rhombohedral nickel subsulfide (0001), 4.7 Å thick film
functional: PBE
calculated bandgap: 0.0 eV
experiment: bulk Ni3S2 (R32): band gap 0 eV (a metal, no gap)

zinc-blende ZnS (F-43m), (110) surface, 3.9 Å film
functional: LDA
calculated bandgap: 2.7 eV
experiment: bulk ZnS (cubic, F-43m): band gap 3.8 eV (single crystal)

PtS₂ (platinum disulfide) (P-3m1), sheet, number of layers: 5
functional: LDA
calculated bandgap: 0.2 eV
experiment: PtS2 (1T layered, P-3m1): band gap 1.03 eV (few layers, film, 3.8 nm, 77 K, STS)

TeSe (P4/mmm)
functional: MS2
calculated bandgap: 0.0 eV
experiment: Se0.5Te0.5 (alloy, P3121): optical gap 0.75 eV (approximate, nominal composition, optical absorption)

gold aluminum telluride AuAlTe₂ (R3m), (11-20) slab, 4.5 Å thick film
functional: revPBE+D3(BJ)
calculated bandgap: 2.0 eV

Ti₂Cr₆CN₃ (C2)
functional: PBE
calculated bandgap: 0.0 eV

Hg2MgSeTe2 (I-4m2)
functional: PBE
remark: doubtful: the gap is so narrow that the bands may be crossed or inverted
calculated bandgap: 0.1 eV

PbSiCSn (Pmm2), sheet, 3 layers
functional: vdW-DF-cx
calculated bandgap: 0.0 eV

wurtzite ZnTe (P63mc), (10-10) surface, 3.7 Å film
functional: HSE06@PBE
calculated bandgap: 3.1 eV
experiment: ZnTe (P63mc): band gap 2.3 eV (nanostructure, micro-photoluminescence of single nanowires at room temperature)

Ag₂CuAl₂ intermetallic (Immm), (010) slab, 5.9 Å thick film
functional: r2SCAN
calculated bandgap: 0.0 eV

TiNiGeSi (Pmn21), (100) surface, 3.9 Å film
functional: BLYP
calculated bandgap: 0.0 eV

MoAsF (R3m), sheet, number of layers: 2
functional: PBE
calculated bandgap: 0.6 eV

ZrV₂CN₂ (11-20) (P3m1), 7.6 Å thick film
functional: PBEsol
calculated bandgap: 0.0 eV

palladium nickel indium antimonide PdNiInSb (Pmn2₁)
functional: r2SCAN
calculated bandgap: 0.0 eV

tungsten molybdenum carbide WMo₂C₃ (P-6m2), (11-20) slab, 7.2 Å thick film
functional: r2SCAN
calculated bandgap: 0.0 eV

CdZnSe2 (Cm), (010) surface, 8.3 Å film
functional: HSE06
calculated bandgap: 2.8 eV
experiment: bulk CdZnSe2 (alloy, F-43m): band gap 2.1 eV (experimental value quoted from Adachi's 2009 compilation)

CsI3 (Pnma)
functional: SCAN
calculated bandgap: 2.1 eV
experiment: band gap 1.79 eV (single crystal)

B1 sodium fluoride (110), 11.3 Å thick film
functional: HSE06@PBE
calculated bandgap: 7.0 eV
experiment: bulk NaF (Fm-3m): band gap 11.5 eV (approximate)

HfO2 (Pca21)
functional: r²SCAN+D3(BJ)-ATM
calculated bandgap: 5.0 eV
experiment: HfO2 (phase not stated): band gap 5.8 eV (approximate value)

cubic SrF2 (Fm-3m)
functional: PBE0@PBE
calculated bandgap: 9.9 eV

In3PAs2 (P3m1), (11-20) surface, 8.5 Å film
functional: PBEsol
calculated bandgap: 1.0 eV
experiment: bulk In3PAs2 (alloy, F-43m): band gap 0.7 eV (0 K, transmission edge and photoluminescence)

hexagonal tungsten trioxide (11-20) (P6/mmm), 4.9 Å thick film
functional: HSEsol
calculated bandgap: 0.0 eV
experiment: WO3 (hexagonal, P6/mmm): band gap 2.74 eV (nanostructure, UV-vis diffuse reflectance)

vanadium aluminum oxide VAlO₃ (R-3), (0001) slab, 13.6 Å thick film
functional: r2SCAN
calculated bandgap: 0.0 eV

GaAl₂PAs₂ (010) (Imm2), 6.0 Å thick film
functional: HSE06@PBE
calculated bandgap: 1.1 eV